compound  symmetry  system  functional  remark  result  lab value
LiBi2NbO6  R3  R3 atomic arrangement with 71% mixed pairs  r²SCAN  doubtful: a label or description may not fit the structure that was computed  V/N 13.3 A^3/atom  -
Ca2RhPt3  R-3m  -  HSE  -  ΔEf -0.91 eV atom⁻¹  -
Co4Ga3Al  R-3m  -  HSE  -  V/N 11.3 A^3/atom  -
Nb2Se5  Pmma  -  r²SCAN  -  V/N 26.3 A^3/atom  -
C7H9N  Fdd2  -  HSE06+D3  -  unit-cell parameter a 13.85 angstrom; lattice constant b 14.52 angstrom; c 6.185 angstrom; crystal density 1.145 g/cc; average nearest-neighbor distance 1.131 angstrom; shortest bond length from H to its first coordination sphere 1.083 angstrom  a = 13.782, b = 14.805, c = 6.317 Å (120 K, diffraction, on the paper's own axes)
Mg3CoO6  R-3  -  r²SCAN  -  crystal density 3.773 g/cc; average nearest-neighbor distance 1.891 angstrom; unit-cell parameter a 8.392 angstrom; c 9.865 angstrom; average distance from the Co site to its 6 nearest neighbors 1.833 angstrom  -
Ga4Al3P2As5  Imm2  at 3 GPa  PET-MAD-S 1.6 (machine-learned potential)  -  V/N 21.3 A^3/atom  -
MgGeSi2N4  I-4  -  PET-OMat-S (machine-learned potential)  -  C11 257.6 GPa; C12 100.7 GPa; C13 134.3 GPa; C33 154.9 GPa; C44 -409.2 GPa  -
CsCrSO6  P312  using the CsMoSO6 cell parameters  evGW0@r²SCAN  -  calculated VBM–CBM gap 2.04 eV  -
NdOI  P4/nmm  -  rev-vdW-DF2  -  mean density of states in a window of roughly ±0.2 eV centred on EF 1.721 states/eV per atom; spin polarization near the Fermi level 100 %; highest spin magnetic moment among all atomic sites 2.872 μB  -
VPd3  P63/mmc  -0.75% biaxial strain in the (0001) plane  GGA-PBEsol  -  E_strain 2.107 meV atom⁻¹; average in-plane stress (tensile positive) -3.102 GPa  -
zinc-blende SnGe  -  -  MS2  -  mean density of states in a window of roughly ±0.2 eV centred on EF 0.019 states/eV per atom  -